Calculated properties

## La4Ac2B2N7 [C2/m]
r2SCAN+rVV10 results
average volume per atom: 16.2 Å³/atom

## NaLiNb2O6 [R3, No. 146]
r2SCAN+rVV10 results
average volume per atom: 11.3 Å³/atom

## RhSn [P6_3/mmc, No. 194]
DFT (PBEsol) results
formation energy per atom: -0.46 eV per atom

## LiH [P63/mmc]
r2SCAN meta-GGA results
average volume per atom: 8.2 Å³/atom
experimental value: LiH (Fm-3m): volume 8.45 Å³/atom (diffraction)

## Hf2O [P-3m1, No. 164]
anisotropic Eliashberg theory in PBEsol results
superconducting transition temperature from anisotropic Eliashberg theory: 0.0 K

## Na2GeTeO6 [R3]
a calculation of effective masses (r2SCAN on HSE06's structure, without spin-orbit coupling) results
average effective mass of holes: 17.10 m_e
electron DOS mass: 0.46 m_e
effective electron mass mn* in the direction of lowest mass: 0.40 m_e
m*e along the heaviest axis: 0.66 m_e
CB to CB+1 separation ΔE at the CBM k-point: 3.32 eV
hole density-of-states effective mass: 28.28 m_e

## KBi [Pmma, No. 51]
vdW-DF-cx results
average volume per atom: 34.2 Å³/atom

## HgCdS2 [C2/c, No. 15]
r2SCAN+rVV10 results
calculated density: 6.76 g/cm³
E_coh per atom: 2.55 eV per atom

## SrPbS2 [I4_1/amd, No. 141]
an optimally tuned hybrid (PBE-based, with a spin-orbit correction) results
calculated optimally tuned hybrid-functional separation between the lowest direct gap and the fundamental gap: 0.00 eV

## Th3Be2Si3H [P-62m, No. 189], compare: mixture
BEEF-vdW results
BEEF-vdW formation energy: -0.582 eV per atom
BEEF-vdW ensemble standard deviation of the formation energy: 0.080 eV per atom
uncertainty in the energy above the competing-phase mixture: 38 meV per atom
ensemble fraction with E < E(competing-phase mixture): 4 %

## RbNa2AlH6 [R3m, No. 160]
r2SCAN meta-GGA results
magnetic moment per atom: 0.00 Bohr magnetons per atom

## LuHfPb [P4/nmm, No. 129]
anisotropic Eliashberg theory in PBEsol results
superconducting transition temperature from anisotropic Eliashberg theory: 0.0 K